PBE+D3(BJ) gives indium sesquitelluride (space group C2/m) an average volume per atom of 30.8 Å³/atom. Experiment gives In2Te3 (F-43m) a volume of 35.18 Å³/atom (diffraction).

PBE+D3(BJ) predicts that PtTaS4 (space group P2/m) (at 6 GPa) has a calculated bandgap of 0.00 eV.

MACE-MPA-0 (machine-learned potential) gives MnFeNi2 (space group Imm2) (+1% biaxial strain in the (001) plane) a ΔE vs. the undeformed cell of 1.861 meV atom⁻¹ and an average in-plane normal stress (+ tensile, − compressive) of 2.479 GPa.

PET-OMAD-S+D3(BJ) (machine-learned potential) predicts that ZrSSe (space group P3m1) (+1.2% uniaxial strain along [11-20]) (remark: without LO-TO splitting) has a top zone-centre optical mode of 320 cm^-1.

r²SCAN predicts that CrTi2Li2O7 (space group P2_1/m) has a largest atomic spin magnetic moment of 1.980 Bohr magnetons.

GGA-PBEsol gives TiNbHf2O8 (space group P-42m) (+1.5% biaxial strain in the (001) plane) (remark: doubtful: the cells may be in different spin or electronic states, so their differences needn't come from the stated change) an average volume per atom of 10.7 Å³/atom.

GGA-PBEsol gives Al4In3As3Sb4 (space group R3m) (remark: doubtful: it includes the strain energy of another functional's geometry) a ΔE_f of -0.15 eV atom⁻¹.

PBE+D3(BJ) gives ReTi3S4Se4 (space group P-6m2) (on the lattice of Mo3ReS4Se4) a calculated bandgap of 0.00 eV.

SevenNet-0 (machine-learned potential) gives Pt2GeSi (space group Pmc2_1) an average volume per atom of 16.4 Å³/atom.

MS2 gives BiNbLi2O6 (space group R-3) a m_e* of 0.63 m_0.

GGA-PBEsol gives Al2AsSb (space group P-4m2) an elastic constant C13 of 46.39 GPa, an elastic constant C33 of 91.85 GPa, an elastic constant C44 of 42.20 GPa, a Poisson's ratio (Voigt–Reuss–Hill average) of 0.272, a Vickers hardness predicted by an empirical model of 5.010 GPa and a polycrystalline P-wave velocity of 5.145 km s⁻¹.

GGA-PBEsol gives SnGeSeTe (space group R3m) (-3% biaxial strain in the (0001) plane) a unit-cell edge length a of 4.052 Å, a cell parameter along the c axis of 21.57 Å, a density ρ of 6.463 g/cm³, a mean NN distance of 2.811 Å, a minimum first-shell distance around Ge of 2.808 Å and a maximum first-shell bond length around germanium of 2.957 Å.

MACE-MPA-0 (machine-learned potential) gives Ni4Pt3Fe5 (space group Pm) (+2.4% biaxial strain in the (001) plane) a ΔE vs. the undeformed cell of 15.05 meV atom⁻¹ and an average in-plane normal stress (+ tensile, − compressive) of 7.665 GPa.

PBE+D3(BJ) gives VAsCl (space group P3m1) (+3% biaxial strain in the (0001) plane) a magnetic moment per atom of 0.07 Bohr magnetons per atom.

PET-OMat-S+D3(BJ) (machine-learned potential) gives ZnMgNBr (space group R3m) a ΔE_f of -0.73 eV atom⁻¹.

PET-OMat-S+D3(BJ) (machine-learned potential) gives Sr2ZrTiO6 (space group Fm-3m) an average volume per atom of 13.1 Å³/atom.

rev-vdW-DF2 gives MnTe2 (space group Pa-3) (+3% biaxial strain in the (110) plane) a magnetic moment per atom of 1.08 Bohr magnetons per atom.

GGA-PBEsol predicts that BiTiLaKO6 (space group F-43m) has a ΔE_f of -2.31 eV atom⁻¹.

DFT-LDA gives HgCsSbSe3 (space group Cmc2_1) (-2% biaxial strain in the (100) plane) an average volume per atom of 28.9 Å³/atom.

r²SCAN gives GaMnF5 (space group Cmcm) a calculated band gap on the k-point mesh, which may exceed the true gap (0 if below 0.1 eV) of 3.04 eV.

HSE gives AlInSb2 (space group P3m1) a calculated bandgap of 1.02 eV.

GGA-PBEsol gives AlScN2 (space group R-3m) a calculated bandgap of 0.69 eV.

r²SCAN gives naquite (iron monosilicide) a calculated bandgap of 0.32 eV. As measured, it has a band gap of 0.06 eV (cubic, approximate, below 100 K; gap closes at higher temperature).

GGA-PBEsol gives γ′-Co3Ta (at 1.5 GPa) an average volume per atom of 11.5 Å³/atom. When Co3Ta (Pm-3m) at ambient pressure is measured, the volume is 12.36 Å³/atom (diffraction).

r²SCAN predicts that Al3CuRu4Nb2 (space group Amm2) (-0.8% biaxial strain in the (010) plane) has a maximum first-shell bond length around ruthenium of 3.120 Å and a lattice strain perpendicular to the (010) planes of 0.713 %.

GGA-PBEsol predicts that MnFeCoNi (space group Amm2) (on the lattice of MnFeCoPd) has a magnetic moment per atom of 2.27 Bohr magnetons per atom. When unstrained MnFeCoNi (fcc, Fm-3m) is measured, the saturation moment per atom is 0.19 μB (as-cast, not at 0 K).

r²SCAN predicts that NbVMoO8 (space group Cm) (+1% uniaxial strain along [001]) has a maximum first-shell bond length around vanadium of 1.725 Å and an average lateral strain of -0.155 %.

HSEsol predicts that tetranickel nitride (space group Pm-3m) has a magnetic moment per atom of 0.49 Bohr magnetons per atom.

LAK gives SrPSe3 (space group P21/c) (+0.75% biaxial strain in the (001) plane) a calculated lowest direct bandgap of 2.724 eV.

CHGNet 0.3.0 (machine-learned potential) gives CaCu5-type LaCo5 (space group P6/mmm) (-1% biaxial strain in the (0001) plane) an average volume per atom of 14.4 Å³/atom. As measured, unstrained LaCo5 (P6/mmm) has a volume of 14.96 Å³/atom (diffraction).

GGA-PBEsol predicts that Li2Na2TeSe (space group R3m) has a VRH shear modulus G of 10.07 GPa, a polycrystalline Young's modulus (Hill) of 26.74 GPa, an elastic constant C11 of 37.32 GPa, an elastic constant C12 of 20.87 GPa and an elastic constant C13 of 18.88 GPa.

GGA-PBE gives PtCoFe2 (space group Pmm2) (+1.6% biaxial strain in the (001) plane) a magnetic moment per atom of 1.98 Bohr magnetons per atom.